Calculated properties

Compound & System & Method & Remark & Computed VBM–CBM gap [eV] & observed \\
\hline
wurtzite InAs & +0.75% shear deformation between [1-100] and [11-20] & r²SCAN & doubtful: the gap is so narrow that the bands may be crossed or inverted & 0.1 & InAs (wurtzite, P63mc): band gap = 0.44 eV (nanostructure, 300 K, polarized photocurrent spectroscopy) \\